3R β-CuCNS | PBEsol | volume 17 Å³ per atom [experiment: CuCNS (Pbca): volume = 16.53 Å³/atom (diffraction)]
SrPtIn4 (space group Cmcm) | PBEsol | volume 24 Å³ per atom